Simulation summary

At the hybrid DFT (HSE06) level, cubic Rb2LiGaF6 (Fm-3m) shows a theoretical direct gap Eg^dir of 8.85 eV.

According to DFT (r2SCAN), orthorhombic Lu(BF4)F2 (Pca21) has an atomic volume of 13.0 A^3/atom.

At the DFT (r2SCAN) level, cubic MgMoPt (F-43m) shows a spectral width of the hyperbolic region of 0.00 eV, a C* (CIE L*C*h) of 12, a CIELAB lightness of 87, a redness (a*) of -7, a b* of 10 and a lowest of the three principal plasma energies of 3.56 eV.

When SrHgO2 (P3221) is measured, the volume is 20.14 Å³/atom (diffraction). At the hybrid DFT (HSE06) level, SrHgO2 (P63/mmc) shows an atomic volume of 20.4 A^3/atom.

At the the learned potential PET-OMATPES, at its own relaxed structure and not DFT's level, trigonal Co2Be2P (P-3m1) shows a mean atomic volume of the MLFF-optimized structure of 10.41 A^3/atom, a ML-potential energy of formation for structures optimised with the same potential of -0.139 eV per atom and a ΔE_MLIP vs. competing phases (all phases MLIP-relaxed) of 269 meV atom⁻¹.

At the r2SCAN with independent particles and HSE06's gap level, rhombohedral ScAc3O6 (R3) shows an Abbe number of 37.1.

According to r2SCAN with independent particles and HSE06's gap, at long wavelengths, cubic Ca3Ga4MoO12 (Ia-3) (gap: HSE06, wavelength: 589, thickness: 500) has an index of refraction n(λ → ∞) at the independent-particle level of 2.06 and a long-wavelength birefringence in the independent-particle approximation of 0.000.

At the DFT (r2SCAN) level, triclinic CsZnI3 (P-1) shows an atomic volume of 47.0 A^3/atom.